In the lab, CeTiGe (P4/nmm) shows a band gap of 0 eV (a metal, no gap). Calculations on CeTiGe [#129] with rMS-RPBEl yield a calculated band gap of 0.0 eV.